Calculations on rhombohedral antimony tritelluride (gap: HSE06, wavelength: 589, thickness: 500) with r²SCAN+D4 with independent particles and HSE06's gap, where absorption reaches 1 per μm yield an E(α = 1 μm⁻¹) of 0.64 eV.

Calculations on Mn3GaAs (P4/nmm) with r²SCAN yield an energy of the lowest non-ferromagnetic order relative to the ferromagnetic state of -104 meV per magnetic atom.

Calculations on MnSiF6 (P-31c) (element: Mn) with PBEsol+U+V (U and V by linear response) yield a largest magnetic moment on any atom calculated with PBEsol+U+V of 4.28 μB.

With r²SCAN, we obtain for NaCo2O4H (P-3m1, No. 164) a position of the strongest infrared absorption line of 1344 1/cm, a maximum IR mode intensity of 5910 km/mol per formula unit, a total IR intensity per unit volume of 135.89 km/mol per Å³ and a maximum zone-center phonon frequency without the nonanalytic correction of 1349 1/cm.

With r²SCAN, we obtain for CsLaCdTe3 (R3m) an average volume per atom of 41.0 Å3/atom. Measurements on CsLaCdTe3 (Cmcm) find a volume of 39.28 Å³/atom (293 K, diffraction).

With r²SCAN+rVV10, we obtain for RbBiTi2O6 (R3m, No. 160) a magnetic moment per atom of 0.00 μB/atom.

With r²SCAN+U, we obtain for Mn3HF5 (I4_1md, No. 109) a current spin polarization along the optimal direction of 0.0 %, a maximum altermagnetic splitting ΔE_max of 0.00 eV, a mean altermagnetic band splitting of 0.000 eV and an energy by which the lowest altermagnetic ordering is favored over its best non-AM competitor of -1.0 meV per magnetic atom.

Calculations on ThPtP (I4_1md, No. 109) with r²SCAN yield an E_form of -1.49 eV/atom.

Calculations on ThMnAl2 (Cmcm, No. 63) with r²SCAN yield an average volume per atom of 21.3 Å3/atom.

Calculations on CsCdAuS2 (Cmme, No. 67) with PBE yield an average volume per atom of 30.2 Å3/atom. In experiments on CsCdAuS2 (Cmme), the volume is 27.93 Å³/atom (diffraction).

With HSE06, we obtain for Cs2InPaO5 (Imma, No. 74) a calculated smallest direct gap of 3.59 eV.

Calculations on RbInS2 (I-4m2, No. 119) with r²SCAN yield a calculated smallest direct gap of 2.15 eV.

With r²SCAN+U, we obtain for UV2O6 (P-31m) a maximum local magnetic moment of 1.39 μB, a magnetization of 0.45 T and an energy of the lowest non-ferromagnetic order relative to the ferromagnetic state of 5 meV per magnetic atom.

Calculations on BaGaAlTe4 (P4/nbm, No. 125) with r²SCAN+rVV10 yield a density ρ of 5.08 g/cc, an energy relative to the most stable decomposition products of 0 meV atom⁻¹ and a cohesive energy of the solid of 3.71 eV/atom.

With HSEsol, we obtain for KTlHfCl6 (Pc, No. 7) an average volume per atom of 29.3 Å3/atom.

With r²SCAN, we obtain for YCu3Al4O12 (Im-3, No. 204) an E_form of -2.40 eV/atom.

Calculations on EuAu2P2 (I4/mmm, No. 139) with r²SCAN yield a magnetic moment per atom of 0.00 μB/atom.

Calculations on CsRbKSb (F-43m) with r²SCAN+rVV10 yield a magnetic moment per atom of 0.00 μB/atom.

With r²SCAN+U, we obtain for Mg7Fe3O10 (C2/m) (remark: the magnetic order is undecided) a maximum local magnetic moment of 3.54 μB, a magnetization of 0.30 T, an unsigned degree of spin polarisation at EF of 81 % and an energy of the lowest non-ferromagnetic order relative to the ferromagnetic state of -47 meV per magnetic atom.

With r²SCAN, we obtain for Tl4CuO2I2 (Ibam, No. 72) an average volume per atom of 30.1 Å3/atom.

Calculations on NaCl-type thallous iodide with r²SCAN yield a density ρ of 6.27 g/cc. As measured, TlI (yellow rhombic, Cmcm) has a density of 7.1 g/cm³.

Calculations on Gd2PtHfO4 (P4/mmm) with PBE yield a density ρ of 10.28 g/cc, an energy relative to the most stable decomposition products of 213 meV atom⁻¹, a cohesive energy of the solid of 6.79 eV/atom and a N(EF) of 0.01 per eV per atom.

Calculations on α-cristobalite silicon(IV) oxide with r²SCAN yield a modulus of rigidity (G) of 43 GPa and a Young's modulus of 65 GPa. When SiO2 (P41212) is measured, the shear modulus is 39.1 GPa (α-cristobalite, 298 K, Voigt-Reuss-Hill average) and the Young's modulus is 65.17 GPa (α-cristobalite, 298 K, isotropic aggregate average from single-crystal elastic constants).

With r²SCAN, we obtain for BaCu2Se2 (Pnma) a static dielectric constant κ of 16.8.